Pd$_{2}$P (Fm-3m), (111) surface plane, 9.8 Å film | PBEsol | electronic DOS in a window of about ±0.2 eV centered on the Fermi energy: 0.583 states/eV per atom
AgPdSr$_{2}$ (Fm-3m), (110) surface plane, 10.6 Å film | HSE06 | electronic DOS in a window of about ±0.2 eV centered on the Fermi energy: 0.408 states/eV per atom
Mg$_{2}$C$_{3}$ (magnesium sesquicarbide) (Pnnm) | LDA | compression modulus: 96 GPa; vs observed: Mg2C3 (C2/m): bulk modulus = 103 GPa (powder, X-ray diffraction in a diamond anvil cell)
ordered YIn$_{0.5}$Ga$_{0.5}$Al$_{2}$ (P4/mmm) | MS-B86bl (remark: doubtful: it includes the strain energy of another functional's geometry) | enthalpy of mixing ΔH$_{mix}$ from the P4/mmm end members YGaAl$_{2}$ and YInAl$_{2}$: -2.407 meV per atom